{"formula": "SiS", "sg": "Imma", "xc": "HSE06+D3", "calculated energy gap [eV]": 0.96}
{"formula": "Co2GaAl", "case": "(110) film, about 8 Å thick, with Hf for the outermost Al", "xc": "HSE06", "calculated energy gap [eV]": 0.00}
{"formula": "PtIr5Sc6", "sg": "Cmmm", "case": "(010) slab, film thickness 6.6 Å", "xc": "HSE06", "calculated energy gap [eV]": 0.00}
{"formula": "LaVNiP2", "sg": "I-4m2", "case": "(100) surface, 7.6 Å film", "xc": "r2SCAN", "remark": "doubtful: the gap is so narrow that the bands may be crossed or inverted", "calculated energy gap [eV]": 0.03}
{"formula": "ZrHfSi2O8", "sg": "I-4", "xc": "r2SCAN", "calculated energy gap [eV]": 4.92}
{"formula": "Zn2Cu3Mg", "sg": "P6_3/mmc", "xc": "HSE03", "calculated energy gap [eV]": 0.00}
{"formula": "Zn4SSe2Te", "sg": "Amm2", "xc": "PBEsol+D3(BJ)", "calculated energy gap [eV]": 0.59}
{"formula": "anticotunnite Li2O", "case": "(001) slab, film thickness 8.7 Å", "xc": "HSE06", "calculated energy gap [eV]": 3.83, "lab value": "bulk Li2O (Fm-3m): band gap 8.0 eV (single crystal)"}
{"formula": "LaCo2AsN", "sg": "Cmcm", "xc": "HSE06", "calculated energy gap [eV]": 0.00, "lab value": "band gap 0 eV (metallic, no gap)"}
{"formula": "HfY2O5", "sg": "Cmcm", "xc": "LDA", "calculated energy gap [eV]": 4.07}
{"formula": "MoTiSi4", "sg": "C2/m", "case": "(001) slab, film thickness 21.2 Å", "xc": "r²SCAN+SOC", "calculated energy gap [eV]": 0.00}
{"formula": "RhTi3", "sg": "Cmcm", "case": "(001) slab, film thickness 4.4 Å", "xc": "HSE06", "calculated energy gap [eV]": 0.00}
{"formula": "HfK2H6", "sg": "P-62m", "case": "(10-10) slab, film thickness 21.7 Å", "xc": "revTPSS", "calculated energy gap [eV]": 3.56}
{"formula": "Zn3Sr2", "sg": "Cmce", "case": "(110) slab, film thickness 7.4 Å", "xc": "HSE06", "calculated energy gap [eV]": 0.00}
{"formula": "Ti2Si", "sg": "I4/mcm", "xc": "TPSS", "calculated energy gap [eV]": 0.00}
{"formula": "SrGeS3", "sg": "Pm-3m", "xc": "WC", "calculated energy gap [eV]": 0.00}
{"formula": "GaNiV", "sg": "P6_3/mmc", "case": "(10-10) slab, film thickness 10.7 Å", "xc": "HSE03", "calculated energy gap [eV]": 0.00}
{"formula": "InGa3PAs3", "sg": "R3m", "case": "(11-20) surface, 8.1 Å film", "xc": "HSEsol+SOC", "calculated energy gap [eV]": 1.66}
{"formula": "TaTi2Hf3N6", "sg": "C2/m", "case": "(010) slab, film thickness 9.3 Å", "xc": "r2SCAN", "calculated energy gap [eV]": 0.00}
{"formula": "CdCs2AsH", "sg": "P2_1/m", "xc": "HSE06", "calculated energy gap [eV]": 2.06}
{"formula": "Y3La2", "sg": "R-3m", "case": "(11-20) slab, film thickness 7.2 Å", "xc": "HSE12", "calculated energy gap [eV]": 0.00}
{"formula": "ThPb3", "case": "(111) film, about 11 Å thick, with Bi for the outermost Pb", "xc": "r2SCAN", "calculated energy gap [eV]": 0.00}
{"formula": "AlAg8", "sg": "I4/mmm", "xc": "PBEsol+D3(BJ)", "calculated energy gap [eV]": 0.00}
{"formula": "AmCl3", "sg": "P6_3/m", "xc": "HSE06", "remark": "doubtful", "calculated energy gap [eV]": 2.29}